Compound; System; Theory; Volume [Å^3/atom]; observed
eulytite (Bi4Si3O12); uniaxial strain ∥ [001]: +1.6%; PET-MAD-S 1.6 (machine-learned potential); 14.6; unstrained Bi4Si3O12 (I-43d): volume 14.28 Å³/atom (diffraction)